DFT results

| formula | symmetry | system | functional | result | experiment |
|---|---|---|---|---|---|
| rhombohedral Rb4Au7Sn2 | R-3m, #166 | - | phonons alone in r2SCAN, at 300 K | r2SCAN electron mean free path at 300 K 5.5 nm | - |
| orthorhombic SrNb2S4 | Imm2, #44 | temperature: 300 | Boltzmann equation in PET-MAD (on a structure that the potential relaxed and DFT didn't) | MLIP-BTE ⟨κ_lat⟩ at 300 K 9.10 W/(m·K); phonon thermal conductivity in the direction of highest conductivity at 300 K from Boltzmann transport calculations with an ML potential 14.00 W/(m·K); LTC in the most thermally resistive direction at 300 K from the phonon Boltzmann equation with MLIP force constants 4.20 W/(m·K); anisotropy factor κ_lat(max)/κ_lat(min) at T = 300 K from the BTE with MLIP force constants 3.31; orientation-averaged phonon thermal conductivity at 300 K excluding phonon-isotope scattering (BTE with MLIP force constants) 9.20 W/(m·K); average phonon linewidth-to-frequency ratio at 300 K from the Boltzmann transport equation with a machine-learned interatomic potential 0.7 % | - |
| monoclinic CsBiO2 | C2/c, #15 | - | HSE06 | net magnetic moment μ 0.00 μB/atom | - |
| orthorhombic K2SrBeI6 | Cmc21, #36 | temperature: 300 | Boltzmann equation in PET-MAD, on a structure that the potential relaxed and DFT didn't | MLIP-BTE ⟨κ_lat⟩ at 300 K 0.24 W/(m·K); phonon thermal conductivity in the direction of highest conductivity at 300 K from Boltzmann transport calculations with an ML potential 0.26 W/(m·K); LTC in the most thermally resistive direction at 300 K from the phonon Boltzmann equation with MLIP force constants 0.23 W/(m·K); anisotropy factor κ_lat(max)/κ_lat(min) at T = 300 K from the BTE with MLIP force constants 1.14; orientation-averaged phonon thermal conductivity at 300 K excluding phonon-isotope scattering (BTE with MLIP force constants) 0.24 W/(m·K); average phonon linewidth-to-frequency ratio at 300 K from the Boltzmann transport equation with a machine-learned interatomic potential 6.4 % | - |
| orthorhombic Cu2ZrSeS2 | Pmma, #51 | - | a calculation of effective masses (r2SCAN on HSE06's structure, without spin-orbit coupling) | mean hole effective mass mh* 0.47 m₀; electron density-of-states effective mass 0.48 m₀; smallest principal value of the conduction-band effective mass tensor 0.38 m₀; maximum directional electron effective mass 0.59 m₀; vertical energy gap from the conduction band edge to the next band up 0.28 eV; m*_DOS,h 0.64 m₀ | - |
| tetragonal K2MgPd2 | P4/nmm, #129 | - | r2SCAN | formation energy from the elements -0.28 eV per atom | - |
| rhombohedral TlAsS2 | R-3, #148 | - | r2SCAN+rVV10 | net magnetic moment μ 0.00 μB/atom | - |
| monoclinic Bi2InS4I | C2/m, #12 | - | r2SCAN+rVV10 | lowest zone-centre optical mode frequency 40 cm-1; wavenumber of the highest vibrational mode at the Brillouin zone center with TO–LO splitting 291 cm-1; mean polar phonon frequency 78 cm-1 | - |
| orthorhombic LaBi3S6 | Pmc21, #26 | - | r2SCAN+rVV10 | formation energy from the elements -0.96 eV per atom | - |
| Ba3(BO3)As | P63/mmc | - | r2SCAN | formation energy from the elements -2.54 eV per atom | - |
| monoclinic ZrGe2O6 | C2, #5 | - | r2SCAN | electronic contribution to the dielectric constant 2.90; minimum optical vibrational frequency 79 cm-1; wavenumber of the highest vibrational mode at the Brillouin zone center with TO–LO splitting 973 cm-1; wavenumber span over which the real part of the dielectric function ε1 is negative, within 770 to 1250 cm⁻¹ 78 cm-1 | - |
| orthorhombic Ti2N2IBr | Cmcm, #63 | - | r2SCAN+D4 | mass density 4.53 g/cm^3; energy relative to the most stable decomposition products 10 meV per atom | - |
| Heusler Co2TiAl | Fm-3m, #225 | - | r2SCAN | net magnetic moment μ 0.00 μB/atom | saturation moment per atom = 0.185 μB |
| hexagonal InMo3Te3 | P63/m, #176 | - | r2SCAN | net magnetic moment μ 0.00 μB/atom | - |
| cubic ScNi | Pm-3m, #221 | wavelength: 555, thickness: 10 | PBEsol | color coordinate b* -3; C* value in CIELAB colour space 3; flat-surface solar absorptance 42 %; luminous transmittance in daylight (10 nm film) 41 %; bandwidth of hyperbolic dispersion 0.00 eV; reflectance difference between polarizations at 555 nm 0 points | - |
| rhombohedral Pb2HoBiO6 | R3, #146 | - | r2SCAN | formation energy from the elements -1.81 eV per atom | - |
| hexagonal MgTi4InC2 | P-6m2, #187 | - | r2SCAN | net magnetic moment μ 0.00 μB/atom | - |
| tetragonal TlCu2Se2 | I4/mmm, #139 | - | PBEsol with the coupling to phonons | electronic specific heat coefficient γ 6.43 mJ/(mol K²) | - |
| Li2SnI6 | P-31m | - | r2SCAN+rVV10 | mass density 4.77 g/cm^3; energy relative to the most stable decomposition products 7 meV per atom; cohesion energy 2.54 eV per atom | - |
| tetragonal Pb2OF2 | P42/mcm, #132 | - | r2SCAN+rVV10 | net magnetic moment μ 0.00 μB/atom | - |
| (HF)4(ClF) | P21 | - | r2SCAN+D4 | formation energy from the elements -1.42 eV per atom | - |
| D03 Cu3Sn | - | - | r2SCAN, for the best-conducting or the mean polarisation | first plasmon energy Ep (best-conducting or mean polarisation) 13.53 eV | - |
| orthorhombic BaIrB | Cmce, #64 | - | r2SCAN | formation energy from the elements -0.53 eV per atom | - |
| trigonal CdGeO3 (cadmium metagermanate) | P-31c, #163 | - | a calculation of effective masses (r2SCAN on HSE06's structure, without spin-orbit coupling) | minimum eigenvalue of the hole effective-mass tensor 2.24 m₀; mh* along the heaviest direction 4.19 m₀; vertical energy spacing from the valence band edge to the next band below 0.03 eV; minimum interband spacing to the next-higher band over near-edge electron states 2.57 eV; smallest energy separation to the next band among states near the valence band maximum 0.00 eV; magnitude of the exchange splitting of the conduction band edge 0.00 eV | - |
| TlSbO3 | R-3 | - | r2SCAN with independent particles and r2SCAN's gap, at long wavelengths | independent-particle birefringence Δn in the long-wavelength limit 0.011; long-wavelength refractive index (IPA) 2.05 | - |
| tetragonal Cs2CaH4 | I4/mmm, #139 | - | r2SCAN+rVV10 | mass density 3.24 g/cm^3; energy relative to the most stable decomposition products -3 meV per atom; cohesion energy 2.35 eV per atom | - |
| tetragonal MgZnSe2 | I-42d, #122 | - | r2SCAN+rVV10 | large-polaron mass m_pol (electrons) 0.193 m₀; hole large-polaron effective mass 1.199 m₀; Fröhlich electron–LO-phonon coupling constant α for the conduction band 0.54; Eb of the large electron polaron 19.5 meV; hole Fröhlich coupling constant α 1.28; large-polaron binding energy Ep (holes) 46.5 meV | - |
| monoclinic Na2Be(N3)N | P21/c, #14 | - | r2SCAN | net magnetic moment μ 0.00 μB/atom | - |
| Na2Sr(CO3)2 | R-3 | - | r2SCAN, of the electrons alone, at long wavelengths | optical refractive index 1.542; optical anisotropy Δn 0.125 | - |
| tetragonal SrGa3 | I41/amd, #141 | - | r2SCAN+rVV10 | formation energy from the elements -0.53 eV per atom | - |
| hexagonal CsSb4O6I | P6/mmm, #191 | - | HSE06 | computed VBM–CBM gap 3.29 eV | - |
| Cs2MoO2F4 | Cm | - | r2SCAN | formation energy from the elements -2.81 eV per atom | - |